When unstrained Cd0.5Zn0.5Se (alloy, F-43m) is measured, the band gap is 2.1 eV (experimental value quoted from Adachi's 2009 compilation).
Q: What does PBE give for ordered Cd0.5Zn0.5Se (space group P3m1, No. 156) (at the lattice parameters of CdZnS2)?
A: The computed electronic band gap is 0.9 eV.

Task: estimate the r²SCAN+rVV10 result for ordered Ti0.5Hf0.5Ge (space group P-6m2, No. 187).
Answer: computed electronic band gap 0.0 eV

Task: estimate the LDA result for Si2GeN4 (space group P1, No. 1).
Answer: computed electronic band gap 3.8 eV

Measurements on Sr (Fm-3m) find a band gap of 0 eV (a metal, no gap).
Q: What does RPBE give for hcp Sr?
A: The computed electronic band gap is 0.0 eV.